Simulation summary

crystal & space group & system & measured & functional & remark & result \\
\hline
TiSnBa2O6 & Amm2 & +1.5% uniaxial strain along [001], other dimensions held & - & r²SCAN & - & ΔE vs. the undeformed cell 2.166 meV per atom; axial stress under uniaxial loading (tensile positive) 3.342 GPa \\
Ni3Cs2P2I2 & Fmm2 & at 0.5 GPa & - & PET-OMAD-S+D3(BJ) (machine-learned potential) & doubtful: it relaxed to a cell whose proportions differ from the given one's by over 8% & V/N 24.8 Å3/atom \\
SnHfSr2O6 & I4/m & -1% uniaxial strain along [110] & - & r²SCAN & - & calculated band gap E_g 4.62 eV \\
trilayer nickelate Ni3La4O8 & - & +2% biaxial strain in the (100) plane & unstrained Ni3La4O8 (I4/mmm): volume = 13.72 Å³/atom (diffraction) & PBE & - & V/N 14.2 Å3/atom \\